Formula & Symmetry & System & Method & Remark & Result & expt. \\
\hline
rhombohedral CaNb$_{2}$O$_{6}$ & R3, #146 & - & HSE06@PBE & - & computed band gap E$_{g}$ 5.10 eV & - \\
fcc Nb & - & - & PET-OMat-S (machine-learned potential) & - & average volume per atom 18.9 Å³ per atom & Nb (Im-3m): volume 18.56 Å³/atom (diffraction) \\
Hf3SnO8 & Amm2 & - & BLYP & - & average volume per atom 12.0 Å³ per atom & - \\
orthorhombic Mn$_{5}$FeSi$_{2}$ & Amm2, #38 & - & r2SCAN+rVV10 & - & computed band gap E$_{g}$ 0.00 eV & - \\
orthorhombic ordered Hf$_{0.5}$Zr$_{0.5}$O$_{2}$ & Cmmm, #65 & uniaxially strained by +3% along [100], zero transverse strain & GGA-PBEsol & - & static dielectric constant ε$_{0}$ 38.8 & Hf0.5Zr0.5O2 (alloy, Pca21): static permittivity 33.66 (at 100 kHz, 12 nm ALD ferroelectric film between TiN electrodes, annealed at 500 °C, from butterfly-shaped voltage sweep, capacitance-voltage) \\
tetragonal ordered ZnS$_{0.5}$Se$_{0.5}$ & P$\bar{4}$m2, #115 & +1.5% equibiaxial strain in (001) & HSE06@PBE & - & computed smallest direct gap 2.624 eV & - \\
Pb6S5Se & C2/m & +1.5% biaxial strain in the (001) plane & r²SCAN & - & largest Pb–ligand distance in the first coordination shell 3.087 Å; lattice strain perpendicular to the (001) planes -1.295 % & - \\
zinc-blende BP & - & [111] axis strained uniaxially by -1.5% & PET-OMat-S (machine-learned potential) & - & strain-induced change in total energy 3.254 meV/atom; σ (uniaxial, tension positive) -5.841 GPa & - \\
orthorhombic TiPtSi & Pnma, #62 & +2% equibiaxial strain in (010) & r2SCAN+rVV10 & without LO-TO splitting & highest Γ-point phonon frequency 437 1/cm & - \\
monoclinic Al$_{8}$Te$_{2}$Se$_{3}$S$_{3}$ & Cm, #8 & -2.25% equibiaxial strain in (100) & r2SCAN+D3(BJ) & - & average volume per atom 24.5 Å³ per atom & - \\
tetragonal LaScO$_{3}$ & I4/mcm, #140 & - & SevenNet-0 (machine-learned potential) & - & softest optical mode frequency at q = 0 (negative if unstable) -172.8 1/cm & - \\
GeSb2Se4 & R-3m & - & LDA & without LO-TO splitting & highest Γ-point phonon frequency 199 1/cm & - \\
hexagonal BaFeO$_{3}$ & P6$_{3}$/mmc, #194 & - & r²SCAN & - & net spin moment 0.40 μB/atom & BaFeO3 (cubic perovskite, Pm-3m): saturation moment per atom 0.7 μB (powder, in a saturating field, magnetisation) \\
rhombohedral Y$_{2}$ScAlN$_{4}$ & R$\bar{3}$m, #166 & +1% equibiaxial strain in (10$\bar{1}$0) & r²SCAN & - & average volume per atom 12.4 Å³ per atom & - \\
tetragonal HfNiSi$_{2}$ & P4/mmm, #123 & - & GGA-PBE & - & ΔE$_{f}$ -0.43 eV atom⁻¹ & - \\
monoclinic PtNi$_{3}$Ge$_{2}$Si$_{2}$ & Pm, #6 & - & LDA & doubtful: it includes the strain energy of another functional's geometry & ΔE$_{f}$ -0.52 eV atom⁻¹ & - \\
InSn & Cmme & -4.5% biaxial strain in the (100) plane & GGA-PBE & doubtful: the k-mesh, or the interpolation on it, may be too coarse & near-Fermi-level density of states (DOS, window half-width ≈ 0.2 eV) 0.556 states/eV per atom; average v$_{F}$ 9.270 10⁵ m/s & - \\
orthorhombic TaW$_{3}$O$_{8}$ & Pmmm, #47 & -0.75% equibiaxial strain in (100) & GGA-PBEsol & - & computed band gap E$_{g}$ 0.00 eV & - \\
hexagonal Ir$_{6}$MoSi$_{6}$ & P6/mmm, #191 & - & GGA-PBEsol & - & near-Fermi-level density of states (DOS, window half-width ≈ 0.4 eV) 0.494 states/eV per atom; electron spin polarization in an energy window around E$_{F}$ 7.86 %; max. atomic spin moment m$_{s}$ 0.811 Bohr magnetons & - \\
monoclinic ordered GaP$_{0.25}$As$_{0.75}$ & Pc, #7 & - & GGA-PBEsol & - & average volume per atom 22.0 Å³ per atom & - \\
monoclinic GaAl$_{2}$AsSb$_{2}$ & Cm, #8 & - & r2SCAN+SOC & - & average volume per atom 27.0 Å³ per atom & - \\
tetragonal TiNiCuAl & P4mm, #99 & - & PET-OMat-S (machine-learned potential) & - & C$_{44}$ 90.02 GPa; Poisson's ratio (Hill) 0.393 & - \\
trigonal B$_{2}$NP & P3m1, #156 & - & PBE+D3(BJ) & - & near-Fermi-level density of states (DOS, window half-width ≈ 0.4 eV) 0.221 states/eV per atom & - \\
Ti2Co3Al3 & P-4m2 & -1.5% biaxial strain in the (001) plane & PET-OMat-S (machine-learned potential) & - & average volume per atom 13.2 Å³ per atom & - \\
InAs & Immm & - & PBE+D4 & - & near-Fermi-level density of states (DOS, window half-width ≈ 0.4 eV) 0.518 states/eV per atom; modulus of rigidity (Hill average) 28.00 GPa; E$_{VRH}$ 74.00 GPa; Poisson's ratio (Hill) 0.322; isotropic aggregate V$_{P}$ 3.945 km s⁻¹; polycrystalline shear wave velocity 2.023 km s⁻¹ & InAs (F-43m): shear modulus 28 GPa, Young's modulus 74 GPa, Poisson's ratio 0.3, longitudinal speed of sound 4.2 km/s, transverse speed of sound 2.35 km/s \\
orthorhombic OsPAs & Pmn2$_{1}$, #31 & P = 6 GPa & GGA-PBEsol & - & average volume per atom 15.2 Å³ per atom & - \\
trigonal In$_{3}$GaAl$_{2}$N$_{6}$ & P3m1, #156 & ε$_{biax}$ = +1.5% in the (10$\bar{1}$0) plane, all other strains zero & r²SCAN & - & strain-induced change in total energy 6.687 meV/atom; ⟨σ$_{∥}$⟩ (tension positive) 5.593 GPa & - \\
rhombohedral TiAgAl$_{2}$ & R3m, #160 & - & GGA-PBE & - & average volume per atom 16.8 Å³ per atom & - \\
trigonal Cd$_{3}$S$_{2}$Se & P3m1, #156 & - & GW (G₀W₀@PBE) & - & computed smallest direct gap 1.412 eV & - \\
zinc-blende ScN & - & - & SevenNet-l3i5 (machine-learned potential) & - & θ$_{D}$ from elastic constants 508.2 K & ScN (Fm-3m): Debye temperature 721 K \\
W4N3 & I4/mmm & - & GGA-PBEsol & - & theoretical density 16.86 g/cc; mean nearest-neighbour distance 2.115 Å; unit-cell parameter a 4.219 Å; cell length c 8.601 Å; mean first-shell distance ⟨R⟩ for the W site 2.149 Å & - \\
rhombohedral Cd$_{2}$SnGeO$_{6}$ & R3, #146 & -0.5% equibiaxial strain in (0001) & GGA-PBE & - & average volume per atom 11.8 Å³ per atom & - \\